Computed values

Within DFT (PBEsol), Sc6GaN7 (space group C2/m) is found to have an average of the 6 shortest interatomic distances from the Ga site of 2.198 Å. Gd2ZnP3 (space group Pnma) was studied in PBE+U, where its highest spin magnetic moment among all atomic sites equals 6.900 μ_B. Ga$_2$AuBi$_3$ intermetallic (space group #191) was studied in PET-OMAD-S (machine-learned potential) (remark: without LO-TO splitting), where its top zone-centre optical mode equals 146 cm-1. Within MACE-MPA-0 (machine-learned potential), Au$_2$GeP$_2$ (space group #63) (same cell size and shape as Au$_2$PbP$_2$) is found to have a lowest Γ-point phonon frequency excluding acoustic modes (imaginary reported as negative) of -59.43 cm-1. AlBAs2 (space group P-4m2) was studied in DFT (PBE), where its mean atomic volume equals 18.8 Å³ per atom. Within r2SCAN meta-GGA, the indium aluminum arsenide InAl$_2$As$_3$ (space group #156) (biaxial ε$_∥$ = -1%, (0001) plane) is found to have a strain perpendicular to the (0001) plane of 0.521 %. PbZnS2 (space group P-6m2) was studied in SevenNet-0 (machine-learned potential) (remark: doubtful: it includes the strain energy of another functional's geometry), where its formation enthalpy equals -0.46 eV per atom. LaYAl2O6 (space group R32) (+3.6% uniaxial strain along [11-20], other dimensions held) was studied in DFT (PBEsol), where its orientationally averaged refractive index in the long-wavelength limit equals 2.123. Within GLLB-SC, ordered Cd$_{0.75}$Zn$_{0.25}$S$_{0.75}$Se$_{0.25}$ (space group #6) (+0.75% [010] uniaxial strain) is found to have a calculated lowest direct bandgap of 2.332 eV. Within PET-OMat-S (machine-learned potential), the bismuth ruthenium iron oxide Bi$_2$RuFeO$_6$ (space group #146) is found to have an elastic stiffness c44 of 36.35 GPa. Ba2MgOsO6 (space group Fm-3m) (at 3 GPa) was studied in r2SCAN meta-GGA, where its mean atomic volume equals 12.9 Å³ per atom. Experiment gives unstrained KNbO3 (orthorhombic perovskite, Amm2) a highest zone-centre phonon of 602 cm⁻¹ (ceramic, 300 K, Raman scattering). tetragonal perovskite potassium niobate (under uniaxial strain of -2.25% in the [110] direction, other dimensions fixed) was studied in r2SCAN meta-GGA (remark: without LO-TO splitting), where its top zone-centre optical mode equals 632 cm-1. ordered Ti$_{0.75}$Zr$_{0.25}$N (space group #12) was studied in PET-MAD-S 1.6 (machine-learned potential), where its mean atomic volume equals 10.2 Å³ per atom. Within DFT (PBEsol), ordered Zr$_{0.75}$Hf$_{0.25}$O$_2$ (space group #215) is found to have a mean atomic volume of 10.9 Å³ per atom. the scandium cobalt boride Sc$_3$Co$_5$B$_2$ (space group #127) was studied in DFT (PBE), where its mean atomic volume equals 12.0 Å³ per atom. Within PBE+U, AuNiVF6 (space group P42nm) is found to have a formation enthalpy of -2.23 eV per atom. Within SevenNet-0 (machine-learned potential), MoIr intermetallic (space group #166) (biaxial ε$_∥$ = +4.5%, (0001) plane) is found to have a strain energy of 73.43 meV atom⁻¹ and an average in-plane stress (σ$_{xx}$ + σ$_{yy}$)/2 (tensile > 0) of 15.76 GPa. MgGe2TeO6 (space group Fm-3m) was studied in r2SCAN meta-GGA (remark: without LO-TO splitting), where its top zone-centre optical mode equals 849 cm-1. ordered Zn$_{1.5}$Mg$_{1.5}$N$_2$ (space group #10) was studied in HSE06 hybrid DFT, where its calculated bandgap energy equals 1.83 eV. CdZnHf4O10 (space group Amm2) was studied in r2SCAN meta-GGA, where its mean atomic volume equals 13.8 Å³ per atom. indium monosulfide (space group #187) (same cell size and shape as InSe) was studied in PET-OMat-S+D3(BJ) (machine-learned potential), where its bulk modulus K equals 14 GPa. 10H-zinc sulfide (biaxial ε$_∥$ = +2%, (10$\bar{1}$0) plane) was studied in SevenNet-0 (machine-learned potential), where its strain energy equals 6.136 meV atom⁻¹ and its average in-plane stress (σ$_{xx}$ + σ$_{yy}$)/2 (tensile > 0) equals 2.389 GPa. ordered In$_{0.5}$Sc$_{0.25}$Al$_{0.25}$N (space group #8) (-1% [100] uniaxial strain) was studied in AM05, where its mean atomic volume equals 13.8 Å³ per atom. litharge (lead(II) oxide) was studied in rev-vdW-DF2, where its hole effective mass (harmonic mean over directions) equals 2.828 mₑ. ordered Sn$_{0.5}$Ge$_{0.5}$Se (space group #166) (+1.2% [11$\bar{2}$0] uniaxial strain) was studied in DFT (PBEsol), where its mean atomic volume equals 24.0 Å³ per atom. Within r2SCAN meta-GGA, chalcopyrite MgSiN2 (space group I-42d) (-1.2% biaxial strain in the (001) plane) is found to have a strain energy of 1.883 meV atom⁻¹ and an average in-plane stress (σ$_{xx}$ + σ$_{yy}$)/2 (tensile > 0) of -2.315 GPa. WAl$_4$ intermetallic (space group #8) was studied in PET-OMat-S (machine-learned potential), where its mean atomic volume equals 16.1 Å³ per atom. As measured, unstrained SnO2 (rutile, P42/mnm) has a band gap of 3.7 eV (0 K). tin dioxide (space group #137) (same cell size and shape as ZrO$_2$) was studied in DFT-LDA, where its calculated lowest direct bandgap equals 0.803 eV. Within PET-OMat-S (machine-learned potential), Ni2TaSi (space group P4mm) is found to have a polycrystalline shear modulus in the Voigt-Reuss-Hill approximation of 36.63 GPa, a Hill Young's modulus E$_H$ of 103.3 GPa, a ν$_H$ of 0.410, a speed of sound (longitudinal, polycrystalline) of 4.774 km/s, a shear sound speed (polycrystalline) of 1.863 km/s and a θ$_D$ from elastic constants of 268.5 K. OsRhAl2 (space group Fm-3m) was studied in r2SCAN meta-GGA, where its electronic DOS in a window of about ±0.2 eV centered on the Fermi energy equals 0.268 states/eV per atom, its mean Fermi speed equals 9.268 10⁵ m/s, its polycrystalline shear modulus in the Voigt-Reuss-Hill approximation equals 137.3 GPa, its Hill Young's modulus E$_H$ equals 344.6 GPa, its elastic stiffness c11 equals 415.9 GPa and its elastic stiffness c12 equals 143.5 GPa. ordered Ta$_{0.25}$Nb$_{0.75}$S$_2$ (space group #10) was studied in r2SCAN meta-GGA, where its formation enthalpy equals -1.09 eV per atom. Within DFT (PBEsol), a free-standing 2D crystal of vanadium diselenide (uniaxially strained by -1% along a shortest lattice vector) (remark: not the ground state) is found to have a strain energy of 0.919 meV atom⁻¹ and a uniaxial stress (tension positive) of -0.821 N/m.